crystal & space group & case & theory & remark & workfunction [eV] & measured \\
\hline
hexagonal iron(II) selenide & P6$_{3}$/mmc, no. 194 & (11-20)-oriented surface, film 7.7 angstroms in thickness & PBE & - & 5.2 & FeSe (P4/nmm): work function 5.05 eV (on the (001) face, by laser photoemission, on a cleaved crystal) \\
platinum & - & (001)-oriented surface, film 11.9 angstroms in thickness & LDA & - & 6.1 & Pt (Fm-3m): work function 5.4 eV \\
tantalum phosphide & P-6m2, no. 187 & (11-20)-oriented surface, film 11.6 angstroms in thickness & PBEsol & - & 4.0 & - \\
BaAl$_{4}$ & I4/mmm, no. 139 & (100)-oriented surface, film 9.0 angstroms in thickness & WC & - & 3.1 & - \\
TiNiGe2 & Pmn21 & (100) surface, 7.7 Å film & LDA & - & 4.6 & - \\
MnP-type chromium phosphide & - & (100)-oriented surface, film 7.9 angstroms in thickness & PBE & doubtful & 4.9 & - \\
β-LiAl & Fd-3m & (110) surface, 4.5 Å film & PBE & - & 3.7 & - \\
Ge$_{4}$H & - & nanosheet, Cl-terminated in place of the outermost H & optB88-vdW & - & 5.9 & - \\
CoCuSi2 & Pmn21 & (100) surface, 10.2 Å film & PBEsol & - & 4.8 & - \\
fcc ruthenium & - & (001)-oriented surface, film 15.2 angstroms in thickness & PBEsol & - & 5.1 & Ru (P63/mmc): work function 5.52 eV ((001) face, macroscopic work function) \\
PtNiGeSi & P2$_{1}$/m, no. 11 & (010)-oriented surface, film 3.5 angstroms in thickness & r2SCAN & - & 4.7 & - \\
GeIn$_{2}$Te$_{4}$ & R-3m, no. 166 & nanosheet, 1L & r²SCAN+rVV10 & - & 5.3 & - \\
Pb$_{5}$S$_{2}$Se$_{3}$ & I4/mmm, no. 139 & (100)-oriented surface, film 6.4 angstroms in thickness & PBEsol & - & 4.4 & - \\
SnGe$_{4}$C & P3m1, no. 156 & (11-20)-oriented surface, film 5.9 angstroms in thickness & optB88-vdW & - & 4.5 & - \\
CeS & - & (110) film, about 10 Å thick & PBE & - & 2.4 & - \\
Ru$_{3}$Ir & Imm2, no. 44 & (100)-oriented surface, film 6.7 angstroms in thickness & PBE & - & 4.6 & - \\
Zr$_{3}$TiN$_{2}$ & Amm2, no. 38 & (010)-oriented surface, film 11.5 angstroms in thickness & PBEsol & - & 3.4 & - \\
B$_{3}$N$_{2}$P & Cm, no. 8 & (010)-oriented surface, film 8.0 angstroms in thickness & PBE & - & 5.7 & - \\
TiPtSi$_{2}$ & - & thin (010)-oriented layer, thickness ≈ 9 Å, indices referred to the ordered cell & r2SCAN & - & 4.8 & - \\
Fe$_{3}$Co$_{2}$ & - & thin (0001)-oriented layer, parent-cubic {111} orientation, thickness of about 8 Å, with replacement of the outermost cobalt by nickel & LDA & - & 4.7 & - \\
WC-type TaC & P-6m2 & (11-20) surface, 10.6 Å film & RPBE & - & 4.0 & TaC (Fm-3m): work function 3.93 eV (298 K) \\
TiRuGe & P4/nmm & (001) surface, 12.1 Å film & PBEsol & - & 3.9 & - \\
molybdenum disulphide & - & Sb$_{\mathrm{Mo}}$ defect in a sheet, 1/12 substitution & PBE & - & 5.6 & - \\
PdNiGe & Amm2, no. 38 & (010)-oriented surface, film 22.2 angstroms in thickness & PBE & - & 4.6 & - \\
Ti$_{2}$WSi$_{6}$ & C2/m, no. 12 & (001)-oriented surface, film 9.1 angstroms in thickness & PBE & - & 4.9 & - \\
AgCo3 & Pm-3m & (111) surface, 4.3 Å film & PBE & - & 4.8 & - \\
TiPdGe & P-62m & (10-10) surface, 9.6 Å film & PBE & - & 4.4 & - \\
PdNiSi$_{2}$ & Pmn2$_{1}$, no. 31 & (100)-oriented surface, film 5.1 angstroms in thickness & PBE & - & 4.5 & - \\
AgBiAsCl & R3m, no. 160 & nanosheet, 4 layers thick & LDA & doubtful & 4.1 & - \\
vanadium disilicide & - & thin (001)-oriented layer, thickness ≈ 10 Å, Hf substituted for the outermost V & LDA & - & 3.5 & - \\
alpha-iron & - & (111)-oriented surface, film 7.2 angstroms in thickness & PBE+rVV10L & - & 4.1 & work function 4.81 eV (bcc, single crystal, (111) face, photoemission) \\
WN & P63mc & (10-10) surface, 7.6 Å film & rev-vdW-DF2 & - & 4.6 & WN (phase not stated): work function 5 eV (capacitor top electrode material) \\